Simulation summary

| Formula | Space group | Case | Functional | Mean atomic volume [Å^3/atom] | experimental value |
|---|---|---|---|---|---|
| Sr₃SnSe | Pm3̄m | - | optB88-vdW | 39 | - |
| Zn₂Si₂As₃P | C2 | - | PET-OMat-S (machine-learned potential) | 21 | - |
| Sc₂FeGa₄Sn₂ | I4/mmm | -0.75% biaxial strain in the (001) plane | MACE-MPA-0 (machine-learned potential) | 19 | - |
| Cu2MnSiS3Se | Cm | at 2.5 GPa | PBEsol | 18 | - |
| MoSe₂ | P6̄m2 | at 1 GPa | r²SCAN+D3(BJ) | 22 | - |
| Hf₄FeCuP₂ | Pm | +2% uniaxial strain along [001] | r2SCAN | 16 | - |
| Ba2SrCaP2O | Cmme | - | PBEsol | 26 | - |
| Nb₃MoRu₂ | P4/mmm | - | MS0 | 16 | - |
| Si2CSn | Pmm2 | at 1.5 GPa | PET-OMat-S (machine-learned potential) | 18 | - |
| AgCuSe6 | C2/m | +2% biaxial strain in the (100) plane | rev-vdW-DF2 | 25 | - |
| C₁₄H₁₄N₄O₆ | P1̄ | at 1 GPa | rVV10 | 8 | C14H14N4O6 (P-1) at ambient pressure: volume 9.12 Å³/atom (100 K, diffraction) |
| KPrO2 | R-3m | - | MACE-MPA-0 (machine-learned potential) | 19 | volume 17.83 Å³/atom (diffraction) |
| Sb₂Te₃ | R3̄c | - | r2SCAN | 36 | Sb2Te3 (R-3m): volume 31.97 Å³/atom (302 K, diffraction) |
| GaSb₃S₃Te₃ | Pm | -1.5% uniaxial strain along [010] | rev-vdW-DF2 | 27 | - |
| Ca₂LaYCu₂Se₆ | Pm | - | PBEsol | 24 | - |
| WNb6 | I4/mmm | - | GFN1-xTB (tight binding) | 18 | - |
| ZrGeO₄ | I4̄m2 | - | HSE06 | 12 | ZrGeO4 (I41/a): volume 10.41 Å³/atom (diffraction) |
| ScZrTaO₆ | P4₂nm | at 10 GPa | SevenNet-0 (machine-learned potential) | 12 | - |
| CoAg₄Cu₃ | P3m1 | - | EAM (force field) | 15 | - |
| orthorhombic InS | - | - | r2SCAN | 25 | volume 23.29 Å³/atom (diffraction) |
| In₄NAs₃ | Pmm2 | - | PBEsol | 24 | - |
| MgCd₃Zn₂Se₆ | Cm | -0.5% biaxial strain in the (001) plane | PET-OMat-S (machine-learned potential) | 27 | - |
| Sc₃CoGa₃Ge₂ | P6̄2m | -0.75% uniaxial strain along [1-100] | r²SCAN+rVV10 | 16 | - |
| Cs₃RbOI₂ | Immm | - | r2SCAN | 46 | - |
| MnZrF6 | R-3 | - | CHGNet 0.3.0 (machine-learned potential) | 18 | - |
| Cd₃Zn₂Se₄Te | Imm2 | - | HSE06 | 28 | - |
| Be₃N₂ | P6₃/mmc | +1.5% biaxial strain in the (0001) plane | PET-OMAD-S (machine-learned potential) | 7 | unstrained Be3N2 (Ia-3): volume 6.75 Å³/atom (diffraction) |
| In₃Al₃P₂As₄ | P3m1 | - | PBEsol | 25 | - |
| Fe₅Co₂Ni | I4/mmm | - | PBEsol | 11 | - |
| MoW3S8 | Imm2 | -1.5% uniaxial strain along [100] | PET-OMat-S+D3(BJ) (machine-learned potential) | 17 | - |
| HgBeS₂ | R3m | - | PBEsol+D3(BJ) | 19 | - |
| Al₄SnSiTe₂ | I4̄ | -1% biaxial strain in the (001) plane | HSE06 | 28 | - |